Simulation summary

r²SCAN gives BiScUO6 (space group #163) a calculated least direct gap with spin-orbit coupling of 1.58 eV.
r²SCAN+rVV10 gives tin sesquisulfide (Sn2S3) (space group #11) a calculated least direct gap with spin-orbit coupling of 0.81 eV.
r²SCAN gives Sr2BiSbO6 (space group #12) a calculated least direct gap with spin-orbit coupling of 3.07 eV.
r²SCAN predicts that Ag3Sc3HfS8 (space group #12) has a calculated least direct gap with spin-orbit coupling of 1.48 eV.
r²SCAN predicts that BaCaSbF7 (space group #14) has a calculated least direct gap with spin-orbit coupling of 5.14 eV.
r²SCAN gives Ag4TeO5 (space group #15) a calculated least direct gap with spin-orbit coupling of 0.24 eV.
r²SCAN+rVV10 gives bismuth telluroiodide (BiTeI) (space group #156) a calculated least direct gap with spin-orbit coupling of 0.37 eV. Measurements on BiTeI (P-3m1) find a band gap of 0.38 eV.
r²SCAN+rVV10 gives AgGaTeS (space group I212121) a calculated least direct gap with spin-orbit coupling of 1.03 eV.
r²SCAN gives La2TiTaN5 (space group Cmc21) a calculated least direct gap with spin-orbit coupling of 0.85 eV.
r²SCAN+rVV10 gives LaAgMgTe3 (space group #11) a calculated least direct gap with spin-orbit coupling of 0.80 eV.
r²SCAN predicts that half-Heusler ZrIrAs (space group #216) has a calculated least direct gap with spin-orbit coupling of 0.48 eV.
r²SCAN+rVV10 predicts that protactinium pentachloride (PaCl5) (space group #15) has a calculated least direct gap with spin-orbit coupling of 2.40 eV.
r²SCAN predicts that CaSn2S3 (space group P-3m1) has a calculated least direct gap with spin-orbit coupling of 0.63 eV.
r²SCAN+rVV10 gives Mg3HgSe4 (space group P-43m) a calculated least direct gap with spin-orbit coupling of 1.72 eV.
r²SCAN predicts that tantalum pentoxide (Ta2O5) (space group #8) has a calculated least direct gap with spin-orbit coupling of 3.63 eV. As measured, Ta2O5 (Amm2) has a band gap of 4.0 eV (powder, diffuse reflectance).
r²SCAN+rVV10 gives cesium germanium iodide (CsGeI3) (space group #160) a calculated least direct gap with spin-orbit coupling of 0.73 eV. Experiment gives it a band gap of 1.6 eV.
r²SCAN predicts that swedenborgite (NaBe4SbO7) has a calculated least direct gap with spin-orbit coupling of 4.58 eV.